Computed values

Formula & Space group & Case & Functional & Remark & ω$_{max}$(Γ) [cm⁻¹] & expt. \\
\hline
delta-Al$_{3}$Ni$_{2}$ & P-3m1, no. 164 & applied [0001]–[11-20] shear of +2.25% & r2SCAN meta-GGA & without LO-TO splitting & 390 & - \\
CsNaOsO$_{4}$ & I-4, no. 82 & under biaxial strain of -0.5% in the (100) plane & DFT (PBEsol) & without LO-TO splitting & 888 & - \\
InSnSb & F-43m, no. 216 & cell parameters taken from InSnBi & HSE06 hybrid DFT & doubtful; without LO-TO splitting & 79 & - \\
HfZrPb & P4/nmm, no. 129 & cell parameters taken from HfZrSn & DFT (PBEsol) & without LO-TO splitting & 191 & - \\
TaNbV3 & Cm & - & SevenNet-0 (machine-learned potential) & without LO-TO splitting & 225 & - \\
Mg$_{2}$SiTe$_{4}$ & I-42m, no. 121 & - & PET-MAD-S 1.6 (machine-learned potential) & without LO-TO splitting & 362 & - \\
Rh$_{3}$Ir & Pm-3m, no. 221 & uniaxial [001] strain of +3% & HSE06 hybrid DFT & without LO-TO splitting & 236 & - \\
Sr$_{2}$Ta$_{2}$O$_{7}$ (strontium pyrotantalate) & Cmcm, no. 63 & external pressure of 5 GPa & DFT (PBEsol) & without LO-TO splitting & 898 & - \\
Ti$_{4}$MgC$_{2}$P & P-6m2, no. 187 & - & PET-OMat-S (machine-learned potential) & without LO-TO splitting & 594 & - \\
Au$_{2}$InGaTe$_{4}$ & I-4, no. 82 & external pressure of 8 GPa & rev-vdW-DF2 & without LO-TO splitting & 220 & - \\
Rb2AgAuTe2 & P-6m2 & - & r2SCAN meta-GGA & without LO-TO splitting & 139 & - \\
InGa2Al2As5 & I-4m2 & - & r2SCAN meta-GGA & without LO-TO splitting & 384 & - \\
AgLiMgO$_{2}$ & C2/m, no. 12 & - & DFT (PBEsol) & without LO-TO splitting & 544 & - \\
InCl$_{2}$Br & C2/m, no. 12 & applied [010]–[001] shear of +4.5% & rVV10 & without LO-TO splitting & 264 & - \\
Hf$_{2}$Si (dihafnium silicide) & I4/mcm, no. 140 & under biaxial strain of +2.4% in the (001) plane & HSE06 hybrid DFT & without LO-TO splitting & 343 & - \\
Hg$_{2}$Mg$_{2}$STe$_{2}$Se & Amm2, no. 38 & cell parameters taken from Cd$_{2}$Mg$_{2}$STe$_{2}$Se & PET-OMat-S (machine-learned potential) & without LO-TO splitting & 305 & - \\
In$_{2}$CdF$_{4}$ & I4/mmm, no. 139 & - & r2SCAN+rVV10 & without LO-TO splitting & 369 & - \\
NbRuNiAl & I-4m2, no. 119 & external pressure of 4 GPa & r2SCAN meta-GGA & without LO-TO splitting & 350 & - \\
Mg$_{3}$V$_{2}$O$_{8}$ (magnesium orthovanadate) & Cmce, no. 64 & - & DFT (PBEsol) & without LO-TO splitting & 910 & - \\
Cu$_{5}$Ga & Cmmm, no. 65 & - & DFT (PBEsol) & without LO-TO splitting & 240 & - \\
CuInGeO$_{4}$ & I-4, no. 82 & - & r2SCAN meta-GGA & without LO-TO splitting & 738 & - \\
Mg$_{2}$CoSn & P6$_{3}$/mmc, no. 194 & uniaxial [11-20] strain of -1% & r2SCAN meta-GGA & without LO-TO splitting & 293 & - \\
PdNb$_{2}$S$_{4}$Se$_{2}$ & C2/m, no. 12 & - & r2SCAN+D3(BJ) & without LO-TO splitting & 381 & - \\
Hf3Se2Te4 & P-3m1 & - & rVV10 & without LO-TO splitting & 196 & - \\
ScCo$_{4}$Zn & F-43m, no. 216 & uniaxial [111] strain of +1.5% & PET-OMat-S (machine-learned potential) & without LO-TO splitting & 340 & - \\
CsYCdCl6 & P312 & on the lattice of CsYCdBr6 & DFT (PBEsol) & without LO-TO splitting & 242 & - \\
In$_{5}$As$_{4}$Sb & R3m, no. 160 & - & GFN1-xTB (tight binding) & without LO-TO splitting & 233 & - \\
NaBa$_{4}$CuC$_{2}$O$_{10}$ & I-42m, no. 121 & external pressure of 12 GPa & DFT (PBEsol) & without LO-TO splitting & 1480 & - \\
CuAl2-type iron digermanide & - & ε = -2.4% along [001], all other strain components zero & DFT (PBEsol) & without LO-TO splitting & 334 & - \\
VZnBr$_{4}$ & C2/m, no. 12 & - & r2SCAN+D3(BJ) & not the ground state; without LO-TO splitting & 245 & - \\
ZnTe & P6422 & - & r2SCAN meta-GGA & without LO-TO splitting & 190 & ZnTe (zinc blende, F-43m): highest zone-centre phonon = 177 cm⁻¹ (single crystal, 300 K, off-resonance Raman) \\
ZrHfNbN3 & P3m1 & -2.25% biaxial strain in the (0001) plane, other dimensions held & r2SCAN meta-GGA & without LO-TO splitting & 575 & - \\